Simulation summary

Calculations on PbZn3S4 [R3m, #160] with PET-OMAD-S (machine-learned potential) yield a cell volume per atom of 22.1 Å^3/atom.
With DD-r²SCANH, we obtain for C4H12Si [Pnma] (at 8 GPa) a calculated min. direct gap of 9.600 eV.
Calculations on HfTiAs [P-62m, #189] with PET-OMAD-S (machine-learned potential) yield a C44 of 80.77 GPa, a Poisson's ratio (Voigt–Reuss–Hill average) of 0.275, an isotropic aggregate V_P of 4.655 km/s, an isotropic aggregate V_S of 2.593 km/s and an elastic-constant Debye temperature T_D of 334.8 K.
Calculations on Al6BAs7 [R3m, #160] (+0.75% (0001) biaxial strain) with PET-OMat-S (machine-learned potential) yield an E_strained − E_unstrained of 1.190 meV atom⁻¹ and a mean in-plane stress σ_∥ (positive = tensile) of 1.131 GPa.
Measurements on C6I6 (P21/c) find a volume of 25.07 Å³/atom (100 K, diffraction). Calculations on hexaiodobenzene (C6I6) with rVV10 yield a cell volume per atom of 25.0 Å^3/atom.
Calculations on LaZr2Ru2 [I4/mmm, #139] with PBEsol (remark: doubtful) yield a DOS within ~0.2 eV of E_F of 0.939 states/eV per atom.
With WC, we obtain for CrAu3 [I4/mmm, #139] a net magnetization of 0.00 μB per atom.
With PBEsol, we obtain for strontium aluminum niobate [P4/mmm, #123] (ε_[001] = +2%, uniaxial) an E_strained − E_unstrained of 3.317 meV atom⁻¹ and a uniaxial stress (+ tensile, − compressive) of 4.423 GPa.